rev-vdW-DF2 gives BaSrTi$_{2}$O$_{6}$ (Amm2, No. 38) (+0.5% biaxial strain in the (010) plane) a mean electron mass of 0.64 m_e. TPSS gives Al$_{3}$P$_{2}$As (P3m1, No. 156) a volume of 21.5 Å³/atom. GGA-PBEsol predicts that PbSiP$_{2}$ (P3m1, No. 156) (on the lattice of PbSiAs2) has a density of states within about 0.2 eV of the Fermi level of 0.564 states/eV per atom and a mean Fermi velocity of 4.523 10⁵ m/s. SevenNet-l3i5 (machine-learned potential) predicts that In$_{4}$Sb$_{3}$N (P$\bar{4}$3m, No. 215) has an energy of formation of 0.12 eV/atom. GGA-PBEsol predicts that Ba$_{2}$ZrTiO$_{6}$ (Fm$\bar{3}$m, No. 225) (-1% biaxial strain in the (001) plane) (remark: without LO-TO splitting) has a top optical phonon of 798 cm-1. GGA-PBE gives a sheet of NbSn3S8 (+0.5% biaxial strain in its plane) a mean distance to the nearest neighbour of 2.544 Å, a height between the outermost atoms of 2.958 Å, a shortest distance from Nb to its first shell of neighbours of 2.502 Å and a longest distance from Nb to its first shell of neighbours of 2.502 Å. LDA predicts that LiBe$_{2}$SiGe (P4/nmm, No. 129) (-0.5% biaxial strain in the (001) plane) has an energy relative to the unstrained cell of 0.414 meV/atom and a mean in-plane stress, positive in tension of -0.905 GPa. SCAN predicts that YSc$_{2}$AlN$_{4}$ (P1, No. 1) (P1 order with 58% unlike pairs) has a hole mass (harmonic mean over directions) of 0.604 m_e. GGA-PBEsol predicts that Au$_{4}$NI (I$\bar{4}$m2, No. 119) has a density of states within about 0.2 eV of the Fermi level of 0.178 states/eV per atom. GGA-PBEsol predicts that ScCu$_{2}$GaO$_{4}$ (P$\bar{3}$m1, No. 164) (remark: without LO-TO splitting) has a top optical phonon of 744 cm-1. GGA-PBE predicts that Os$_{2}$B$_{3}$C (Pmn2$_{1}$, No. 31) (at 8 GPa) has a volume of 8.8 Å³/atom. MACE-MPA-0 (machine-learned potential) predicts that FeSi (P63/mmc) has an energy relative to the P213 structure of 729.3 meV/atom. LDA predicts that SbGaP$_{2}$ (P3m1, No. 156) (at 6 GPa) has a density of states within about 0.2 eV of the Fermi level of 0.223 states/eV per atom and a mean Fermi velocity of 5.413 10⁵ m/s. MACE-MPA-0 (machine-learned potential) gives HfSnGe2O8 (I-4) a bulk modulus of 197 GPa. PBE+D2 predicts that wurtzite InP (P63mc) has a volume of 24.9 Å³/atom. Experiment gives InP (F-43m) a volume of 25.41 Å³/atom (diffraction). CHGNet 0.3.0 (machine-learned potential) gives LaCeO3 (P3m1) (+2.4% biaxial strain in the (0001) plane, other dimensions held) an energy relative to the unstrained cell of 15.32 meV/atom and a mean in-plane stress, positive in tension of 5.712 GPa. r²SCAN predicts that Ge$_{3}$Hf$_{3}$N$_{8}$ (P$\bar{6}$, No. 174) (-2% biaxial strain in the (0001) plane) has a volume of 14.2 Å³/atom. PET-MAD-S 1.6 (machine-learned potential) gives MgCd7S6Se2 (P3m1) an elastic constant C44 of 13.35 GPa, a Poisson's ratio (Hill average) of 0.376, a longitudinal speed of sound in a polycrystal of 4.084 km/s, a transverse speed of sound in a polycrystal of 1.822 km/s and an elastic Debye temperature of 207.0 K. GGA-PBEsol predicts that a sheet of SnSSe (remark: doubtful: the gap is so narrow that the bands may be crossed or inverted) has a computed smallest direct gap of 0.599 eV. optB88-vdW predicts that AuAlTe$_{2}$ (P3m1, No. 156) (-3.6% biaxial strain in the (0001) plane, other dimensions held) has a computed band gap of 0.00 eV. GGA-PBEsol gives IrCuAl2 (P4/mmm) a density of 9.724 g/cm³, a mean distance to the nearest neighbour of 2.580 Å, a lattice constant a of 4.236 Å, a lattice constant c of 2.947 Å and a mean distance from the Ir site to its 8 nearest neighbours of 2.580 Å. GGA-PBEsol gives PdTe$_{2}$ (Pa$\bar{3}$, No. 205) a volume of 23.7 Å³/atom. In the lab, PdTe2 (P-3m1) shows a volume of 23.90 Å³/atom (113 K, diffraction). r²SCAN gives CSi7 (Pm) (-1.5% uniaxial strain along [100]) a volume of 17.1 Å³/atom. GW (G0W0@PBE) gives α-LiAlO$_{2}$ (R$\bar{3}$m, No. 166) (+2% biaxial strain in the (0001) plane) a computed band gap of 8.27 eV. GW (G0W0@PBE) predicts that rutile-type ZrO2 (P42/mnm) (+3.6% biaxial strain in the (001) plane) has a computed smallest direct gap of 5.024 eV. In the lab, unstrained ZrO2 (monoclinic, P21/c) shows a smallest direct gap of 5.3 eV (electron energy loss spectroscopy). WC predicts that CdZnSSe (Pmm2) (remark: doubtful: it includes the strain energy of another functional's geometry) has an energy of formation of -0.64 eV/atom. GGA-PBE predicts that a two-dimensional (2D) nanosheet of WMo$_{2}$S$_{4}$TeSe (+3% biaxial strain in its plane) has a computed band gap of 1.13 eV. rVV10 gives hexagonal GeSb$_{4}$Te$_{7}$ (P$\bar{3}$m1, No. 164) (+2.4% biaxial strain in the (0001) plane) (remark: without LO-TO splitting) a top optical phonon of 150 cm-1. r²SCAN predicts that a two-dimensional (2D) nanosheet of ZrTe$_{2}$O$_{8}$ has an electron affinity of 6.06 eV. GGA-PBE gives KHg (P$\bar{1}$, No. 2) (-1.5% biaxial strain in the (001) plane) a density of states within about 0.2 eV of the Fermi level of 0.452 states/eV per atom. PBE0@PBE predicts that rhombohedral double perovskite Ba$_{2}$BiTaO$_{6}$ (-1% uniaxial strain along [0001]) has a computed smallest direct gap of 4.324 eV. When Ba2BiTaO6 (R-3) is measured, the band gap is 3.2 eV (film, 40 nm, optical absorption). GGA-PBE gives MgZnAl$_{4}$O$_{8}$ (F$\bar{4}$3m, No. 216) (+2.25% biaxial strain in the (001) plane) a mean electron mass of 0.34 m_e.